{"formula": "AuCuIn2Te4", "sg": "I-4, tetragonal", "xc": "r²SCAN", "unit cell dimension a [Å]": 6.330, "unit-cell edge length c [Å]": 12.69}
{"formula": "orthorhombic perovskite lutetium cobaltite", "xc": "r²SCAN", "unit cell dimension a [Å]": 5.423, "lattice parameter b [Å]": 7.284, "unit-cell edge length c [Å]": 5.052, "density ρ [g/cm^3]": 9.382, "nearest-neighbor distance averaged over all atoms [Å]": 1.976, "minimum interatomic distance [Å]": 1.910, "experiment": "a = 5.416, b = 7.294, c = 5.067 Å (diffraction, on the paper's own axes)"}
{"formula": "Mg4VN4", "sg": "P-43m, cubic", "xc": "PBEsol", "unit cell dimension a [Å]": 4.777}
{"formula": "platinum ditelluride (PtTe2)", "sg": "P-3m1, trigonal", "xc": "r²SCAN", "unit cell dimension a [Å]": 4.047, "unit-cell edge length c [Å]": 5.517, "experiment": "a = 4.018, c = 5.212 Å (CdI2 type)"}